Computed values

crystal & symmetry & case & method & remark & result & lab value \\
\hline
Li10BaMg2 & Fmmm & - & r²SCAN+rVV10 & - & ρ$_{calc}$ 1.29 g/cm3; formation energy with respect to competing phases 30 meV/atom; cohesive energy E$_{c}$ 1.69 eV per atom; density of states at the Fermi level 0.53 per eV per atom & - \\
trigonal Rb-Na-Ag compound RbNa$_{3}$Ag$_{8}$ & P3m1, trigonal & - & DFT-r2SCAN & - & elastic shear modulus 19 GPa; E 49 GPa & - \\
hexagonal chromium nitride (Cr$_{5}$N$_{6}$) & P6$_{3}$/mcm, hexagonal & P interstitial defect & DFT-r2SCAN & - & binding energy of an extra phosphorus atom to the host lattice -1.28 eV; change in cell volume induced by one extra phosphorus atom 15.3 Å^3; difference in total cell magnetic moment (with minus without one interstitial P atom) 1 μ_B & - \\
orthorhombic Sr-Bi compound Sr$_{11}$Bi$_{10}$ & Immm, orthorhombic & - & r²SCAN+rVV10 & - & ρ$_{calc}$ 6.71 g/cm3; formation energy with respect to competing phases -18 meV/atom; cohesive energy E$_{c}$ 3.30 eV per atom; density of states at the Fermi level 0.19 per eV per atom & - \\
Li3Mg2SbO6 & C2/m & - & r²SCAN+rVV10 & - & K$_{0}$ 113 GPa & - \\
SrBe8Cd7Si16As32 & I-4 & - & r²SCANh & - & cell volume per atom 22 Å3/atom & - \\
cubic hafnium indium nitride (Hf$_{6}$In$_{2}$N) & Fm$\bar{3}$m, cubic & (111) surface plane & DFT-r2SCAN & on (111), next to Hf & r2SCAN H$_{2}$* dissociation barrier 0.02 eV; r2SCAN dissociative adsorption energy of H$_{2}$ (adjacent fragments) -2.56 eV & - \\
triclinic Ag$_{3}$Mn(IO$_{3}$)$_{6}$ & P$\bar{1}$, triclinic & - & DFT-HSE06 & - & theoretical E$_{gap}$ 2.4 eV & - \\
antifluorite Mg$_{2}$Ge & Fm$\bar{3}$m, cubic & - & DFT-HSE06 & - & magnetization M 0.0 μB/atom & - \\
C12N2F10 & C2/c & - & r²SCAN+rVV10 & - & theoretical E$_{gap}$ 2.0 eV & - \\
Ti3PtC2 & P63/mmc & - & DFT-r2SCAN & - & K$_{0}$ 222 GPa & - \\
PtTe2 & P-3m1 & - & r²SCAN+D4 & - & ΔH$_{f}$ -0.4 eV per atom & formation enthalpy = -81 kJ/mol (powder, 298.15 K, calorimetry) \\
rhombohedral rubidium gadolinium oxide (RbGdO$_{2}$) & R$\bar{3}$m, rhombohedral & - & DFT-r2SCAN & - & ρ$_{calc}$ 6.44 g/cm3; formation energy with respect to competing phases -113 meV/atom; cohesive energy E$_{c}$ 5.47 eV per atom & - \\
monoclinic silver indium fluoride (Ag$_{3}$InF$_{7}$) & C2/c, monoclinic & - & DFT-HSE06 & - & theoretical lowest direct bandgap 1.70 eV; theoretical fundamental gap including spin–orbit effects 1.63 eV & - \\
orthorhombic LiGe$_{3}$P$_{3}$ & Pmc2$_{1}$, orthorhombic & - & G0W0 from r²SCAN (with r²SCAN's spin-orbit coupling added) & - & theoretical smallest direct gap from G0W0 with spin-orbit coupling 2.02 eV; theoretical difference between the direct and fundamental band gaps (G0W0+SOC) 0.35 eV & - \\
tetragonal Y-Ti-Ni compound YTiNi & P4/nmm, tetragonal & F interstitial defect & DFT-r2SCAN & - & binding energy of an extra fluorine atom to the host lattice 4.50 eV; change in cell volume induced by one extra fluorine atom 7.2 Å^3; difference in total cell magnetic moment (with minus without one interstitial F atom) 0.00 μ_B & - \\
orthorhombic yttrium vanadium oxide (YVO$_{3}$) & Pnma, orthorhombic & - & r²SCAN+U+rVV10 & - & elastic shear modulus 95 GPa; E 247 GPa & - \\
tetragonal cerium thorium silicide (CeThSi$_{4}$) & I$\bar{4}$m2, tetragonal & - & DFT-r2SCAN & - & elastic shear modulus 40 GPa; E 105 GPa & - \\
orthorhombic barium iron fluoride (BaFeF$_{4}$) & Cmc2$_{1}$, orthorhombic & - & DFT-r2SCAN & - & elastic shear modulus 23 GPa; E 62 GPa & - \\
Ca4In2N & I41/amd & (103) surface & DFT-r2SCAN & - & surface energy 0.9 J m⁻² & - \\
rhombohedral radium zirconium oxide (Ra$_{4}$ZrO$_{6}$) & R$\bar{3}$c, rhombohedral & - & DFT-r2SCAN & - & cell volume per atom 20 Å3/atom & - \\
BaZn(CO3)F2 & P63/m & - & DFT-r2SCAN & - & magnetization M 0.0 μB/atom & - \\
tetragonal In$_{2}$GeS & I$\bar{4}$2d, tetragonal & - & the study of doping limits (r²SCAN, against HSE06's band edges) & - & n-type doping limit below the conduction band minimum -0.703 eV; p-type pinning energy relative to the VBM 0.42 eV & - \\
hexagonal zirconium nickel silicide (Zr$_{2}$Ni$_{3}$Si) & P6$_{3}$/mmc, hexagonal & - & DFT-r2SCAN & - & elongation of the equilibrium morphology 1.04; flatness of the equilibrium crystal shape 1; dominant facet family's share of the equilibrium crystal shape (ECS) area 21 %; mean surface energy of the equilibrium morphology 2.12 J m⁻²; energy of formation of a 5 nm nanocrystal -0.411 eV per atom; equilibrium morphology sphericity 0.98 & - \\
orthorhombic zirconium tin oxide (ZrSnO$_{4}$) & Cmmm, orthorhombic & - & DFT-r2SCAN & - & ΔH$_{f}$ -2.8 eV per atom & - \\
tetragonal platinum germanide (Pt$_{3}$Ge) & I4/mcm, tetragonal & - & DFT-PBEsol & - & ρ$_{calc}$ 18.17 g/cm3; formation energy with respect to competing phases -34 meV/atom; density of states at the Fermi level 0.20 per eV per atom & - \\
tetragonal barium hafnium oxide (Ba$_{2}$HfO$_{4}$) & I4/mmm, tetragonal & - & PBE0 & - & theoretical lowest direct bandgap 5.80 eV; ρ$_{calc}$ 7.36 g/cm3; formation energy with respect to competing phases -10 meV/atom & - \\
orthorhombic Cd$_{4}$TeSe$_{3}$ & Pmm2, orthorhombic & - & DFT-HSE06 & - & theoretical E$_{gap}$ 1.2 eV & - \\
monoclinic titanium nitride (Ti$_{5}$N$_{2}$) & C2/c, monoclinic & - & DFT-r2SCAN & - & elongation of the equilibrium morphology 1.08; flatness of the equilibrium crystal shape 1.028; dominant facet family's share of the equilibrium crystal shape (ECS) area 24 %; mean surface energy of the equilibrium morphology 2.35 J m⁻²; energy of formation of a 5 nm nanocrystal -0.976 eV per atom; equilibrium morphology sphericity 0.95 & - \\
monoclinic C$_{2}$SO$_{4}$F$_{4}$ & P2$_{1}$/c, monoclinic & - & r²SCAN+rVV10 & - & cell volume per atom 13 Å3/atom & volume = 13.80 Å³/atom (150 K, diffraction) \\
AgPt2Se3 & P-3m1 & - & DFT-HSE06 & - & theoretical lowest direct bandgap 0.76 eV; theoretical fundamental gap including spin–orbit effects 0.56 eV & - \\
hexagonal hafnium manganese germanide (Hf$_{2}$Mn$_{3}$Ge) & P6$_{3}$/mmc, hexagonal & (11$\bar{2}$0) surface plane & DFT-r2SCAN & - & surface energy 1.9 J m⁻² & - \\